First-principles data

LuAlO3 (P63/mmc) by DFT-PBE => energy relative to the R-3c structure -23.10 meV/atom
AsCdO6V (#2) by PET-MAD-S 1.6 (machine-learned potential) (remark: without LO-TO splitting) => highest zone-center phonon frequency 945 cm⁻¹
CdGeLi2Se4 (#121) by DFT-PBE => density 4.240 g/cm³, mean distance to the nearest neighbour 2.472 Å, lattice constant a 5.869 Å, lattice constant c 11.71 Å, mean distance from the Li site to its 4 nearest neighbours 2.536 Å [experimental value: CdGeLi2Se4 (orthorhombic): density = 4.357 g/cm³ (X-ray density)]
Cl2Co (#12), using the MnCl2 cell parameters by optB88-vdW => largest spin moment on one atom 2.496 μB [experimental value: unstrained Cl2Co (R-3m): ordered moment = 3 μB (for Co, neutron diffraction)]
Cl3CsPb (#160), -0.5% biaxial strain parallel to (0001) by GW (G₀W₀@PBE) => computed band gap 3.17 eV
Hf2ZrTiO8 (C2/m) by DFT-PBE => volume 12.3 Å³ per atom
LaPt5 (#191) by DFT-r2SCAN => lattice constant a 5.422 Å, lattice constant c 4.407 Å, density 16.49 g/cm³, mean distance to the nearest neighbour 2.774 Å, shortest distance from Pt to its first shell of neighbours 2.703 Å, longest distance from Pt to its first shell of neighbours 2.711 Å [experimental value: a = 5.393, c = 4.381 Å (polycrystal, X-ray diffraction)]
Cd2HgTe3 (#119) by DFT-PBEsol => volume 34.1 Å³ per atom